Ta2O5 [C2/m] (+0.8% uniaxial strain along [001]) was studied in GW (G0W0@HSE06), where its calculated direct band gap equals 5.781 eV. Measurements on unstrained Ta2O5 (Amm2) find a band gap of 4.0 eV (powder, diffuse reflectance).